First-principles data

r2SCAN run on KNbTeO6 (Ima2), (100) surface finished: γ_surf = 1.15 J m⁻²
HSE06+D3 run on PbThO4 (P2/c) finished: theoretical band gap E_g = 3.09 eV
r²SCAN+rVV10 run on NaLi2SF (P3m1) finished: volumetric mass density = 2.01 g cm⁻³, E_hull (compound itself excluded from the hull) = 220 meV per atom, cohesive energy E_c = 3.57 eV atom⁻¹
r²SCAN+rVV10 run on Cs2Bi2Ta2WO12 (C2/m) finished: E_f = -2.38 eV atom⁻¹
r²SCAN+rVV10 run on KBa7Sb3Te3 (R3), (11-20) surface finished: γ_surf = 0.64 J m⁻²
a fit to the RPA's screening (on r²SCAN's bands) run on Yb2ScTaO6 (R3) finished: range-separation parameter of the model dielectric function = 1.39 Å⁻¹
r²SCAN+rVV10 run on Y3ScS6 (P21/m) finished: E_f = -2.35 eV atom⁻¹
r2SCAN run on CoScCrO4 (P4122) finished: volumetric mass density = 4.75 g cm⁻³, E_hull (compound itself excluded from the hull) = 39 meV per atom, cohesive energy E_c = 5.95 eV atom⁻¹
r2SCAN run on K4MgWN4 (I222) finished: volume per atom = 18.6 Å^3/atom
r2SCAN run on HfTaC2 (I41/amd) finished: shear modulus = 220 GPa, Young's modulus = 528 GPa [measured: HfTaC2 (alloy, Fm-3m): Young's modulus = 559.3 GPa]
HSE06 run on Nd2Si3O9 (P63/mcm) (remark: without spin-orbit coupling) finished: minimum direct CB1–CB2 splitting near the CBM (HSE06, up to 5 eV) = 0.25 eV
r2SCAN run on Sc2Ni2Pd7Zn7 (Cmmm) finished: volumetric mass density = 9.17 g cm⁻³, E_hull (compound itself excluded from the hull) = 28 meV per atom, cohesive energy E_c = 3.72 eV atom⁻¹, density of states at the Fermi level = 0.31 per eV per atom
r2SCAN run on B2 OsSi, (210) surface finished: vacuum work function = 4.85 eV
r2SCAN run on Sc4NbC4 (C2/m), dilute O solute finished: E_sol(O_C) = -7.11 eV, solution energy of O on the C site at saturation = -0.35 eV, relaxation volume of O on the C site = -4.0 Å^3
the study of a defect (r²SCAN, against HSE06's band edges, with one trapped carrier's self-interaction removed) run on BaLaAlTiO6 (P4/nmm), Na interstitial (Na(i)) finished: defect formation energy (DFE) with E_F at the center of the band gap, under defect-favoring growth conditions = 3.30 eV, formation energy of interstitial Na at mid-gap, referenced to elemental Na = 3.11 eV
r²SCAN+rVV10 run on AgInOF2 (Pnma) finished: volumetric mass density = 6.80 g cm⁻³, E_hull (compound itself excluded from the hull) = 75 meV per atom, cohesive energy E_c = 3.92 eV atom⁻¹